Q: What does MACE-MPA-0 (machine-learned potential) give for Co3Ni3GeSi2 in Pm, No. 6?
A: The volume is 11.5 Å³ per atom.

Q: What does WC give for Bi2O2Te in I4/mmm, No. 139?
A: The volume is 19.9 Å³ per atom.

Q: What does r2SCAN+D3(BJ) give for InSbCl3I3 in P3, No. 143 (remark: doubtful)?
A: The hole mass (harmonic mean over directions) is 1.984 m_e.

Task: estimate the DFT-HSE06 result for a sheet of HfSnTe4 (remark: doubtful: this k-mesh is coarse for a metal).
Answer: work function 5.37 eV

Q: What does optB88-vdW give for ScInGaN3 in Imm2, No. 44 (-2.4% isotropic strain within the (001) plane)?
A: The energy relative to the unstrained cell is 8.123 meV/atom and the mean in-plane stress, positive in tension is -3.925 GPa.

Task: estimate the PET-OMat-S (machine-learned potential) result for gamma''-FeN ([110] axis strained uniaxially by +1.6%).
Answer: energy relative to the unstrained cell 1.160 meV/atom and uniaxial stress, positive in tension 2.664 GPa

Task: estimate the GFN1-xTB (tight binding) result for ordered Sn0.125Si0.875 in P-43m, No. 215 (in the GeSi7 lattice).
Answer: shear modulus (Hill average) 38.04 GPa, Young's modulus (Hill average) 101.3 GPa, elastic constant C11 138.3 GPa, elastic constant C12 80.86 GPa, elastic constant C44 45.89 GPa and Poisson's ratio (Hill average) 0.331

Task: estimate the DFT-HSE06 result for LiCaSb in P4/nmm (+2% biaxial strain in the (001) plane).
Answer: calculated smallest direct gap 1.531 eV

Q: What does DFT-r2SCAN give for a two-dimensional crystal of CuZn2I6 (in the CuNi2I6 lattice)?
A: The electron affinity is 5.69 eV.

Task: estimate the DFT-PBE result for HfTi2V2N5 in R3m (+0.8% biaxial strain in the (0001) plane).
Answer: lattice constant a 3.048 Å, lattice constant c 36.42 Å, density 7.585 g/cm³, mean distance to the nearest neighbour 2.126 Å, shortest distance from V to its first shell of neighbours 2.091 Å and longest distance from V to its first shell of neighbours 2.117 Å

Task: estimate the DFT-PBE result for ordered ZnSn0.5Ge0.5O3 in R3, No. 146.
Answer: formation energy -1.41 eV per atom

Task: estimate the PET-OMAD-S (machine-learned potential) result for NiCu3 in Pm-3m, No. 221 (remark: without LO-TO splitting).
Answer: highest zone-center phonon frequency 267 cm⁻¹

Q: What does GFN1-xTB (tight binding) give for Ti3CN2 in P-3m1 (+0.5% biaxial strain in the (0001) plane) (remark: without LO-TO splitting)?
A: The highest zone-center phonon frequency is 494 cm⁻¹.

Task: estimate the DFT-PBEsol result for K2SbNbO6 in Pmm2, No. 25 (remark: doubtful).
Answer: hole mass (harmonic mean over directions) 1.177 m_e

Q: What does PBE+U give for V2MnCoSb2 in R3m, No. 160?
A: The calculated smallest direct gap is 0.667 eV.

Task: estimate the HSE06@PBE result for Na2PtO2 in Immm.
Answer: calculated band gap 3.12 eV

Q: What does PET-OMAD-S (machine-learned potential) give for PtPd2NiGe4 in Pm?
A: The volume is 15.3 Å³ per atom.

Q: What does DFT-r2SCAN give for ordered W0.5Mo0.5O3 in Cmm2, No. 35 ([001] axis strained uniaxially by -1.5%)?
A: The volume is 14.0 Å³ per atom.

Q: What does DFT-r2SCAN give for NaHgVO4 in Cmcm, No. 63?
A: The net magnetic moment is 0.00 μB per atom.

Q: What does DFT-PBEsol give for Sr2FeCuO6 in Fm-3m, No. 225?
A: The net magnetic moment is 0.35 μB per atom.

Task: estimate the DFT-PBE result for Ga4Al3P7 in R3m, No. 160 (-1% isotropic strain within the (0001) plane).
Answer: volume 20.5 Å³ per atom

Q: What does DFT-PBEsol give for Cs4GaVAs4 in I222, No. 23 (-1.2% isotropic strain within the (010) plane)?
A: The calculated band gap is 0.00 eV.

Q: What does DFT-PBE give for Ba3Al2Si2 in Immm, No. 71?
A: The volume is 31.6 Å³ per atom.
Experiment gives it a volume of 29.86 Å³/atom (diffraction).

Task: estimate the PW91 result for hcp Lu.
Answer: calculated band gap 0.00 eV
Experimentally, it has a band gap of 0 eV (a metal, no gap).